DFT results

Task: estimate the DFT (LDA) result for CdMnS2 [Cm] (-0.8% uniaxial strain along [010]).
Answer: calculated band gap 1.1 eV
Experiment gives unstrained Mn0.5Cd0.5S (alloy) an optical gap of 2.24 eV (powder, direct-gap plot, (αhν)^2, diffuse reflectance Tauc plot).

Task: estimate the DFT-PBE result for NiCo4Si10 [Immm] (remark: doubtful: it includes the strain energy of another functional's geometry).
Answer: energy of formation -0.4 eV per atom

Q: What does DFT-PBE give for La2FeScO6 [R-3] (remark: not the ground state)?
A: The lowest optical phonon at the zone centre (negative if imaginary) is -34.47 cm⁻¹.

Task: estimate the rSCAN result for an atomically thin sheet of SnZrSSe3 (uniaxial Δa/a0 = +2.4%, with a the shortest lattice vector) (remark: doubtful).
Answer: work function 6.3 eV

Q: What does DFT-PBE give for AlYLa2O6 [Pm] (remark: without LO-TO splitting)?
A: The top optical phonon is 691 cm⁻¹.

Q: What does DFT-PBEsol give for CsCl-type KBr?
A: The mean electronic relative permittivity is 2.987, the long-wavelength refractive index (mean over directions) is 1.728 and the birefringence (extraordinary less ordinary index) is 0.000.
As measured, KBr (Fm-3m) has an electronic permittivity of 2.3 and a refractive index of 1.54 (IR window material).

Task: estimate the DFT-PBE result for HfTi5CN5 [Cm].
Answer: lattice constant a 13.37 Å, lattice constant b 3.052 Å, lattice constant c 6.101 Å, density 6.850 g/cm³, mean distance to the nearest neighbour 2.111 Å and β of the conventional cell 103.2 °

Q: What does DFT-r2SCAN give for beta-Fe2PO5?
A: The volume is 11 Å³ per atom.
In experiments on it, the volume is 11.13 Å³/atom (17 K, diffraction).

Q: What does DFT-r2SCAN give for NiPtGeSi [Pmn2_1] (+1.5% shear deformation between [100] and [010])?
A: The density of states at the Fermi level is 0.286 states/eV per atom.

Task: estimate the rev-vdW-DF2 result for Sn2WNbS8 [P3m1] (P = 6 GPa) (remark: doubtful).
Answer: density of states within about 0.4 eV of the Fermi level 0.271 states/eV per atom

Q: What does DFT-PBEsol give for Zn2CdSeTe2 [Cm] (+1.2% (010) biaxial strain)?
A: The mean electron mass is 0.07 electron masses.

Task: estimate the DFT-PBE result for Bi2Mg2Ba [P-3m1] (+3% (0001) biaxial strain).
Answer: lattice constant a 5.067 Å, lattice constant c 8.167 Å, density 5.523 g/cm³, mean distance to the nearest neighbour 3.100 Å, shortest distance from Ba to its first shell of neighbours 3.629 Å and longest distance from Ba to its first shell of neighbours 3.629 Å
When unstrained Bi2Mg2Ba (Al2CaSi2 type, P-3m1) is measured, a = 4.86, c = 8.22 Å (X-ray diffraction) and the density is 5.95 g/cm³ (X-ray density).